Calculated properties

Q: What does HSE06 give for NaAl(CO3)2 in R-3?
A: The theoretical least direct gap is 7.54 eV, the density is 2.86 g/cm³ and the energy above competing phases is -79 meV/atom.

Task: estimate the r2SCANh result for Ba2ZnAs2 in Ibam.
Answer: net moment 0.00 μB per atom

Q: What does PBE give for tetragonal Mg2Ir5SiB2 in P4/mbm?
A: The density is 13.68 g/cm³, the energy above competing phases is -99 meV/atom, the cohesive energy is 6.26 eV/atom and the states at Fermi level is 0.12 per eV per atom.

Task: estimate the r²SCAN result for orthorhombic MnCo2H3 in Cmmm.
Answer: energy of formation -0.01 eV per atom

Q: What does r²SCAN give for LaYAu2Ge2 in P-6m2?
A: The volume is 22.4 Å³ per atom.

Task: estimate the r2SCAN+rVV10 result for orthorhombic NbPSe in Immm.
Answer: density 6.44 g/cm³, energy above competing phases 40 meV/atom, cohesive energy 5.20 eV/atom and states at Fermi level 0.36 per eV per atom

Task: estimate the r2SCAN+rVV10 result for orthorhombic CoO(OH) in Pna21.
Answer: volume 6.8 Å³ per atom
Experimentally, CoO(OH) (P63/mmc) has a volume of 7.77 Å³/atom (diffraction).

Q: What does HSE06 give for monoclinic As2SeS2 in Cc?
A: The theoretical least direct gap is 2.14 eV.

Task: estimate the r2SCAN+U result for BaMo2O4 in P21/m.
Answer: energy of formation -2.29 eV per atom

Q: What does r2SCAN+U give for Li2MoO3 in C2/m?
A: The largest atomic moment is 1.04 μB, the magnetisation is 0.00 T and the lead of parallel spins over the best other order is -35 meV per magnetic atom.

Task: estimate the PBEsol result for cubic CoRhZn2 in Fm-3m.
Answer: energy of formation -0.16 eV per atom

Task: estimate the r²SCAN result for tetragonal Ba2CaCu2HgO6 in P4/mmm.
Answer: net moment 0.00 μB per atom

Q: What does r²SCAN give for CuFe2(CN)3 in Cmc21?
A: The volume is 11.4 Å³ per atom.

Task: estimate the r²SCAN result for tetragonal Fe2MnGa in P4/mmm.
Answer: energy of formation -0.11 eV per atom

Task: estimate the r²SCAN result for monoclinic NaCuFe2O4 in P21.
Answer: largest atomic moment 3.50 μB, magnetisation 0.00 T and lead of parallel spins over the best other order -405 meV per magnetic atom

Task: estimate the r2SCAN+rVV10 result for tetragonal KAlF4 in P4/mbm.
Answer: density 3.09 g/cm³, energy above competing phases -17 meV/atom and cohesive energy 5.06 eV/atom

Task: estimate the r2SCANh result for scheelite-type BaWO4 in I41/a.
Answer: theoretical least direct gap 6.22 eV, density 6.36 g/cm³ and energy above competing phases -92 meV/atom
In experiments on it, the density is 6.4 g/cm³ (tetragonal).

Task: estimate the r2SCAN+rVV10 result for Ba2CuPdO4 in Amm2.
Answer: largest atomic moment 0.49 μB, magnetisation 0.00 T and lead of parallel spins over the best other order -84 meV per magnetic atom

Q: What does r2SCAN+rVV10 give for tetragonal BaPtSn3 in I4mm?
A: The volume is 26.7 Å³ per atom.

Task: estimate the PBE result for MgVO2 in R-3m.
Answer: volume 9.6 Å³ per atom

Task: estimate the r²SCAN result for orthorhombic La2SiB7 in Pmc21.
Answer: theoretical band gap 0.00 eV

Q: What does PBE give for CuSnF6 in P-1?
A: The net moment is 0.12 μB per atom.

Task: estimate the r²SCAN result for tetragonal ThRhIrZn in P4/nmm.
Answer: energy of formation -0.57 eV per atom

Q: What does the Hubbard-I limit (on PBEsol, with multiplets scaled to measurement) give for trigonal SmAl2Ge2 in P-3m1?
A: The height of the empty 4f level above the Fermi level is 0.67 eV and the valence of the lanthanide in the Hubbard-I limit is 3.